Simulation summary

According to DFT-HSE06, Ge$_{2}$PoO$_{6}$ (No. 162) has an average volume per atom of 11.2 A^3/atom.

At the DFT-r2SCAN level, MoBe$_{2}$C$_{2}$ (No. 194) shows an average volume per atom of 8.1 A^3/atom.

In experiments on BaBr2 (Pnma), the volume is 33.90 Å³/atom (diffraction). According to r2SCAN+rVV10, barium bromide (No. 85) has an average volume per atom of 35.7 A^3/atom.

At the r2SCAN+rVV10 level, Cs2BaHg2F4 (C2/m) shows an average volume per atom of 27.0 A^3/atom.

According to DFT-PBEsol, Na$_{7}$Pd$_{4}$As (No. 156) has an average volume per atom of 24.4 A^3/atom.

In the lab, LaBi2O4I (P4/mmm) shows a volume of 19.32 Å³/atom (diffraction). According to DFT-r2SCAN, LaBi$_{2}$O$_{4}$I (No. 123) has an average volume per atom of 19.7 A^3/atom.

In experiments on TlInS2 (P63/mmc), the volume is 23.63 Å³/atom (diffraction). According to r2SCAN+rVV10, TlSe-type thallium indium disulfide has an average volume per atom of 25.3 A^3/atom.

At the DFT-r2SCAN level, YbNiGa$_{4}$ (No. 63) shows an average volume per atom of 16.6 A^3/atom.